Compound; Space group; System; Theory; Remark; Result; experiment
Au3VS3Te; R3m; -; r²SCAN; -; Debye temperature (elastic) 168.5 K; -
NbMoSiC3; P3m1; ordering with P3m1 symmetry, 14% of pairs unlike; GGA-PBEsol; -; volume 12.3 A^3/atom; -
Ni8AgAu; P2/m; -; SevenNet-0 (machine-learned potential); -; volume 12.4 A^3/atom; -
PtCo4Ni3; Pmm2; under biaxial strain of +2% in the (010) plane, other dimensions fixed; HSE06; -; theoretical energy gap 0.00 eV; -
Sr3Li2Zn2As4; P-3m1; -; r²SCAN; -; ΔEf -1.02 eV per atom; -
Co6TiSi4; P-6m2; under 4 GPa; TASK; -; density of states N(E) averaged over approximately EF ± 0.4 eV 0.638 states/eV per atom; -
Mg2PtPd3; Cmmm; (001)-plane biaxial strain: +2.25%; r²SCAN+SOC; -; "density of states N(E) averaged over approximately EF ± 0.2 eV 0.404 states/eV per atom; ΔE vs. the undeformed cell 4.585 meV atom⁻¹; mean in-plane normal stress in the tension-positive convention 1.975 GPa"; -
L10 AuCu; P4/mmm; under uniaxial strain of -0.8% in the [110] direction; r²SCAN; -; mean strain normal to the load axis 0.350 %; -
RhCu7; Fm-3m; -; PET-OMat-S (machine-learned potential); -; bulk modulus B 155 GPa; -
FeCo2Ga3; P4/mmm; (001)-plane biaxial strain: +3%; r²SCAN; -; net spin moment 0.47 μB per atom; -
FeNbF6; Fm-3m; -; PET-OMat-S (machine-learned potential); -; volume 17.1 A^3/atom; FeNbF6 (R-3): volume = 14.92 Å³/atom (diffraction)
C16H11ClO; P1; (001)-plane biaxial strain: +0.5%; HSE06+D3(BJ); doubtful; conduction-band effective mass 5.48 mₑ; -
PbCuPt2O6; Cmmm; -; PBEsol+SOC; -; "largest atomic spin magnetic moment 0.253 Bohr magnetons; maximum on-site orbital magnetic moment (absolute value) 0.030 Bohr magnetons"; -
Ga2TeSe; P-3m1; -; HSE06+D3; -; theoretical energy gap 0.98 eV; GaTe0.5Se0.5 (alloy, monoclinic, C2/m): band gap = 1.8 eV (nanostructure, photoluminescence)
Ta2Co; I4/mcm; (110)-plane biaxial strain: -1%; r²SCAN; -; out-of-plane strain normal to (110) 1.121 %; -
Cu2TiS2Te; Imm2; -; r²SCAN; doubtful; hole effective mass (harmonic mean over directions) 0.637 mₑ; -
Sc4PtNi2In; R-3m; -; MACE-MPA-0 (machine-learned potential); -; softest optical mode frequency at q = 0 (negative if unstable) -33.02 cm^-1; -
MoRh3Al2; P4/mmm; uniaxially strained by +1.5% along [001], zero transverse strain; r²SCAN; -; "ΔE vs. the undeformed cell 3.493 meV atom⁻¹; uniaxial normal stress (compression negative) 5.101 GPa"; -
Zn7HgSe7Te; P3m1; -; PET-OMat-S (machine-learned potential); -; volume 25.2 A^3/atom; -
PbSnMgTe3; Imm2; -; GGA-PBEsol; -; volume 30.3 A^3/atom; -
Ti2Mo2C3N; R-3m; lattice parameters set to Ti2Cr2C3N values; AM05; -; density of states N(E) averaged over approximately EF ± 0.2 eV 0.297 states/eV per atom; -
Be3Zn4S5Se2; R3m; -; GGA-PBEsol; -; conduction-band effective mass 0.23 mₑ; -
WMoS3Se; -; sheet, -2% uniaxial strain in its plane, at right angles to a shortest lattice vector; GFN1-xTB (tight binding); -; theoretical direct band gap 1.829 eV; -
SrCa7Ni4; P1; (100)-plane biaxial strain: +4.5%; r²SCAN; -; volume 31.7 A^3/atom; -
silicon tetrahydride (SiH4); I-43m; -; rVV10; -; bulk modulus B 6 GPa; SiH4 (silane IV, monoclinic, P21/c): bulk modulus = 7.3 GPa (polycrystal, 298 K, high-pressure phase, extrapolated to zero pressure from 12.6-23.5 GPa, K0' fixed at 4, high-pressure X-ray diffraction)
V6PdSn; P3; -; GGA-PBEsol; -; volume 14.0 A^3/atom; -
As4Se2S3; C2/c; -; rev-vdW-DF2; -; median of the optical transition energies 3.082 eV; -
Nb2WAl12; Cm; -; PET-OMat-S (machine-learned potential); -; ΔEf -0.17 eV per atom; -
Ba3Zn4Ge2; C2/m; -; r²SCAN; -; "unit cell dimension a 12.48 angstrom; b-axis lattice constant 4.411 angstrom; lattice constant c 9.174 angstrom; crystal density 5.420 g/cc; average nearest-neighbor distance ⟨dNN⟩ 2.860 angstrom; conventional unit-cell parameter β 96.82 degrees"; -
Hf3ZrPd4Ge4; Pm; (001)-plane biaxial strain: +0.5%; GGA-PBEsol; -; "ΔE vs. the undeformed cell 0.752 meV atom⁻¹; mean in-plane normal stress in the tension-positive convention 1.447 GPa"; -
K2UO4; I4/mmm; -; GGA-PBEsol; -; "softest optical mode frequency at q = 0 (negative if unstable) 92.00 cm^-1; direction-averaged optical dielectric constant 3.847; directionally averaged long-wavelength refractive index 1.961; optical anisotropy Δn (ne − no) -0.277"; -
ZnRuPd6; P4/mmm; -; MACE-MPA-0 (machine-learned potential); without LO-TO splitting; highest optical phonon frequency at Γ 202 cm^-1; -